With PBE, we obtain for Al<sub>2</sub>AsP in P3m1 a volume per atom of 22.2 Å³ per atom.
Calculations on GeN<sub>2</sub>OSi in Cc with PBEsol yield a volume per atom of 12.9 Å³ per atom.
Calculations on ScIn3O6 in Cm with SCAN yield a volume per atom of 12.9 Å³ per atom.
With PET-MAD-S 1.6 (machine-learned potential), we obtain for CaF<sub>2</sub> in Fm-3m a volume per atom of 13.5 Å³ per atom. In the lab, CaF2 (Fm-3m) shows a volume of 13.50 Å³/atom (100 K, diffraction).